compound; symmetry; case; method; remark; result; observed
tetragonal La1 O1 S1; I4/mmm, #139; -; PET-OMAD-S+D3(BJ) (machine-learned potential); -; "directionally averaged lattice thermal conductivity κL at 300 K 3.913 W m⁻¹ K⁻¹; lattice thermal conductivity perpendicular to the c axis at 300 K 5.053 W m⁻¹ K⁻¹; lattice contribution to the c-axis thermal conductivity at 300 K 1.633 W m⁻¹ K⁻¹; κl,avg (300 K, no isotope scattering) 3.928 W m⁻¹ K⁻¹"; -
orthorhombic Ba4 O8 Sn1 Zr1; Cmmm, #65; -; DFT (r2SCAN); -; "directionally averaged lattice thermal conductivity κL at 300 K 4.573 W m⁻¹ K⁻¹; κl,avg (300 K, no isotope scattering) 4.592 W m⁻¹ K⁻¹"; -
trigonal Ba1 Li2 Se2; P3̄m1, #164; -; DFT (r2SCAN); -; "directionally averaged lattice thermal conductivity κL at 300 K 4.088 W m⁻¹ K⁻¹; lattice thermal conductivity perpendicular to the c axis at 300 K 3.830 W m⁻¹ K⁻¹; κl,avg (300 K, no isotope scattering) 4.185 W m⁻¹ K⁻¹"; -
MgAl2O4 spinel; Fd-3m; -0.8% uniaxial strain along [110]; PET-MAD-S 1.6 (machine-learned potential); -; "directionally averaged lattice thermal conductivity κL at 300 K 34.12 W m⁻¹ K⁻¹; κl,avg (300 K, no isotope scattering) 34.58 W m⁻¹ K⁻¹"; unstrained MgAl2O4 (spinel, Fd-3m): thermal conductivity = 15.1 W/(m K) (ceramic)
cubic As1 Au1 Sr2; Fm3̄m, #225; -; PET-MAD-S 1.6 (machine-learned potential); -; "directionally averaged lattice thermal conductivity κL at 300 K 1.105 W m⁻¹ K⁻¹; κl,avg (300 K, no isotope scattering) 1.105 W m⁻¹ K⁻¹"; -
InAl2N3; Imm2; +2.4% biaxial strain in the (001) plane; PET-MAD-S 1.6 (machine-learned potential); -; "directionally averaged lattice thermal conductivity κL at 300 K 68.68 W m⁻¹ K⁻¹; κl,avg (300 K, no isotope scattering) 68.98 W m⁻¹ K⁻¹"; -
Ga3BN4; P63mc; -; DFT (r2SCAN); -; "directionally averaged lattice thermal conductivity κL at 300 K 78.40 W m⁻¹ K⁻¹; lattice thermal conductivity perpendicular to the c axis at 300 K 73.42 W m⁻¹ K⁻¹; lattice contribution to the c-axis thermal conductivity at 300 K 88.38 W m⁻¹ K⁻¹; κl,avg (300 K, no isotope scattering) 85.12 W m⁻¹ K⁻¹"; -
orthorhombic Al2 Ga1 N3; Imm2, #44; -; PET-MAD-S 1.6 (machine-learned potential); -; "directionally averaged lattice thermal conductivity κL at 300 K 107.0 W m⁻¹ K⁻¹; κl,avg (300 K, no isotope scattering) 112.4 W m⁻¹ K⁻¹"; -
orthorhombic ordered AlAs₀.₆Sb₀.₄; Imm2, #44; +1% (001) biaxial strain; PET-MAD-S 1.6 (machine-learned potential); -; "directionally averaged lattice thermal conductivity κL at 300 K 31.27 W m⁻¹ K⁻¹; κl,avg (300 K, no isotope scattering) 31.73 W m⁻¹ K⁻¹"; -
Mg2BeCd3Te6; P3m1; -; DFT (r2SCAN); doubtful; "directionally averaged lattice thermal conductivity κL at 300 K 2.575 W m⁻¹ K⁻¹; lattice contribution to the c-axis thermal conductivity at 300 K 2.125 W m⁻¹ K⁻¹; κl,avg (300 K, no isotope scattering) 2.616 W m⁻¹ K⁻¹"; -
tetragonal Ba1 Cu2 O2; I4₁/amd, #141; -; DFT (PBEsol); -; "directionally averaged lattice thermal conductivity κL at 300 K 2.385 W m⁻¹ K⁻¹; lattice thermal conductivity perpendicular to the c axis at 300 K 2.572 W m⁻¹ K⁻¹; lattice contribution to the c-axis thermal conductivity at 300 K 2.013 W m⁻¹ K⁻¹; κl,avg (300 K, no isotope scattering) 2.394 W m⁻¹ K⁻¹"; -
zinc blende ZnTe; -; -0.5% (001) biaxial strain; PET-MAD-S 1.6 (machine-learned potential); -; "directionally averaged lattice thermal conductivity κL at 300 K 30.06 W m⁻¹ K⁻¹; lattice thermal conductivity perpendicular to the c axis at 300 K 30.02 W m⁻¹ K⁻¹; lattice contribution to the c-axis thermal conductivity at 300 K 30.15 W m⁻¹ K⁻¹; κl,avg (300 K, no isotope scattering) 31.65 W m⁻¹ K⁻¹"; "unstrained ZnTe (F-43m): thermal conductivity = 0.18 W/(cm K), or 18 W/(m K) (300 K, lattice part); unstrained ZnTe (cubic, F-43m): thermal conductivity = 18 W/(m K) (300 K)"
SnSi3; P-3m1; at 4.5 GPa; PET-OMat-S (machine-learned potential); -; "directionally averaged lattice thermal conductivity κL at 300 K 30.45 W m⁻¹ K⁻¹; lattice thermal conductivity perpendicular to the c axis at 300 K 34.50 W m⁻¹ K⁻¹; lattice contribution to the c-axis thermal conductivity at 300 K 22.36 W m⁻¹ K⁻¹; κl,avg (300 K, no isotope scattering) 32.42 W m⁻¹ K⁻¹"; -
stannite Cu₂ZnGeTe₄; -; -; PET-MAD-S 1.6 (machine-learned potential); -; "directionally averaged lattice thermal conductivity κL at 300 K 11.15 W m⁻¹ K⁻¹; lattice thermal conductivity perpendicular to the c axis at 300 K 11.46 W m⁻¹ K⁻¹; lattice contribution to the c-axis thermal conductivity at 300 K 10.54 W m⁻¹ K⁻¹; κl,avg (300 K, no isotope scattering) 11.48 W m⁻¹ K⁻¹"; thermal conductivity = 3.8 W/(m K) (295 K, less the electrons' part, room-temperature lattice conductivity)
tetragonal Ga2 S1 Si1; I4̄2d, #122; -; DFT (PBEsol); doubtful: two programs disagree under PBEsol; "directionally averaged lattice thermal conductivity κL at 300 K 17.21 W m⁻¹ K⁻¹; lattice thermal conductivity perpendicular to the c axis at 300 K 17.72 W m⁻¹ K⁻¹; lattice contribution to the c-axis thermal conductivity at 300 K 16.17 W m⁻¹ K⁻¹; κl,avg (300 K, no isotope scattering) 17.54 W m⁻¹ K⁻¹"; -
tetragonal Cd1 Li1 Rb1 S2; I4̄m2, #119; -; DFT (r2SCAN); -; "directionally averaged lattice thermal conductivity κL at 300 K 1.282 W m⁻¹ K⁻¹; lattice thermal conductivity perpendicular to the c axis at 300 K 1.563 W m⁻¹ K⁻¹; lattice contribution to the c-axis thermal conductivity at 300 K 0.722 W m⁻¹ K⁻¹; κl,avg (300 K, no isotope scattering) 1.294 W m⁻¹ K⁻¹"; -